Simulation summary

1. lithium metasilicate (Li2SiO3) (#36): PBEsol lowest optical phonon at the zone centre (negative if imaginary) 202.4 cm⁻¹, mean electronic relative permittivity 2.722, long-wavelength refractive index (mean over directions) 1.650 [experiment: refractive index 1.584 (at 589 nm, least principal value)]
2. RuCoSi4 (ruthenium cobalt silicide) (#166), at 5 GPa: PBE volume 13.6 Å³ per atom
3. lithium tellurate (Li2TeO4) (#63): MACE-MPA-0 (machine-learned potential) lowest optical phonon at the zone centre (negative if imaginary) 55.40 cm⁻¹
4. BaCaNb2O6 (P4/mmm): MACE-MPA-0 (machine-learned potential) shear modulus (Hill average) 63.42 GPa, Young's modulus (Hill average) 169.2 GPa, elastic constant C11 321.2 GPa, elastic constant C12 102.3 GPa, elastic constant C13 90.36 GPa, elastic constant C33 321.5 GPa
5. GaCaGeH (#156): PBEsol volume 17.2 Å³ per atom [experiment: volume 17.90 Å³/atom (diffraction)]
6. ordered Mg0.5Zn0.5O (#160): PBEsol theoretical smallest direct gap 1.599 eV [experiment: Mg0.5Zn0.5O (alloy, P63mc): band gap 4.5 eV (film)]
7. Ru3IrO8 (ruthenium iridium oxide) (#12): MACE-MPA-0 (machine-learned potential) shear modulus (Hill average) 78.33 GPa, Young's modulus (Hill average) 211.9 GPa, Poisson's ratio (Hill average) 0.352, longitudinal speed of sound in a polycrystal 6.619 km/s, transverse speed of sound in a polycrystal 3.160 km/s, elastic Debye temperature 475.8 K
8. YSc2InN4 (yttrium scandium indium nitride) (#119), +0.8% uniaxial strain along [110]: PBEsol mean electron mass 0.28 electron masses
9. PtPdSi2 (platinum palladium silicide) (#31), +1% uniaxial strain along [100], other dimensions held: MACE-MPA-0 (machine-learned potential) energy relative to the unstrained cell 0.857 meV/atom, uniaxial stress, positive in tension 1.823 GPa
10. TiMoC2 (titanium molybdenum carbide) (#166): SevenNet-l3i5 (machine-learned potential) volume 10.3 Å³ per atom
11. BiF3 (Fm-3m): SevenNet-l3i5 (machine-learned potential) volume 12.0 Å³ per atom [experiment: volume 12.09 Å³/atom (295 K, diffraction)]
12. AgTaS3 (R3c): r2SCAN (remark: without LO-TO splitting) top optical phonon 461 cm⁻¹
13. GeBiSb3Te7 (#156): PET-OMAD-S (machine-learned potential) (remark: doubtful: it includes the strain energy of another functional's geometry) energy of formation -0.14 eV per atom
14. Na2PO8Cl (#143), +1.5% uniaxial strain along [0001]: RPBE (remark: doubtful: it relaxed to a cell whose proportions differ from the given one's by over 8%) energy relative to the unstrained cell 0.283 meV/atom, uniaxial stress, positive in tension 0.291 GPa
15. HfGeSiO6 (#3): rSCAN (remark: doubtful: it includes the strain energy of another functional's geometry) energy of formation -2.68 eV per atom
16. HgBe2S3 (P63mc): MACE-MPA-0 (machine-learned potential) volume 17.9 Å³ per atom
17. ordered Ta0.5Nb0.5C (#187), on the lattice of TaNbN2: LDA+SOC density of states within about 0.2 eV of the Fermi level 0.502 states/eV per atom, mean Fermi velocity 4.485 10⁵ m/s
18. rock-salt germanium telluride: LDA volume 25.0 Å³ per atom [experiment: volume 27.16 Å³/atom (diffraction)]
19. HgTe (F-43m): PBEsol shear modulus (Hill average) 14.24 GPa, Young's modulus (Hill average) 38.37 GPa, elastic constant C11 52.47 GPa, elastic constant C12 36.51 GPa, elastic constant C44 20.98 GPa, Poisson's ratio (Hill average) 0.347 [experiment: shear modulus 14.7 GPa, Young's modulus 39.4 GPa (290 K, Hill average from single-crystal stiffnesses), C11 54.8 GPa (zincblende, 290 K), C12 38.1 GPa (zincblende, 290 K), C44 21.1 GPa (single crystal), Poisson's ratio 0.344 (isotropic average of measured elastic constants)]
20. indium antimonide (InSb) (#123), on the lattice of BiSb: PBEsol (remark: doubtful) mean Fermi velocity 10.01 10⁵ m/s
21. Na2ZnGe (sodium zinc germanide) (#63), +3.6% shear strain between [010] and [100]: PBE mean distance to the nearest neighbour 2.798 Å, shortest distance from Zn to its first shell of neighbours 2.451 Å, longest distance from Zn to its first shell of neighbours 2.759 Å
22. MnFeCo3Pd3 (Pmmm): LDA lattice constant a 3.612 Å, lattice constant b 3.643 Å, lattice constant c 7.256 Å, density 10.55 g/cm³, mean distance to the nearest neighbour 2.515 Å, shortest distance from Pd to its first shell of neighbours 2.519 Å
23. ordered Sn0.5Ge0.25Si0.25 (#25), -1% biaxial strain in the (001) plane: GFN1-xTB (tight binding) energy relative to the unstrained cell 1.395 meV/atom, mean in-plane stress, positive in tension -0.752 GPa
24. Ba2TaSnO6 (barium tantalum tin oxide) (#123): SevenNet-l3i5 (machine-learned potential) energy of formation -2.54 eV per atom
25. HfSnO4 (hafnium tin oxide) (#65), at 5 GPa: PET-OMat-S (machine-learned potential) volume 12.4 Å³ per atom
26. ordered Mg0.5Cd0.5Te (#122): PBE theoretical smallest direct gap 1.448 eV
27. Ge2SnN4 (#6): PBEsol volume 13.6 Å³ per atom
28. beta-silicon nitride, +3% uniaxial strain along [11-20]: LDA theoretical smallest direct gap 4.334 eV [experiment: unstrained Si3N4 (Fd-3m): band gap 4.85 eV (powder, soft X-ray emission and absorption)]
29. zinc-blende Si0.5Ge0.5 (#216): revPBE volume 22.5 Å³ per atom
30. Si2GeSn (Pmm2), +3% biaxial strain in the (001) plane: PBE theoretical band gap 0.00 eV
31. NaLi2CuO2 (sodium lithium copper oxide) (#107): AM05 mean electron mass 1.08 electron masses
32. Rh-Co-Ni-Al compound RhCo3Ni4Al8 (#123), +1.2% uniaxial strain along [001]: LDA mean transverse strain -0.502 %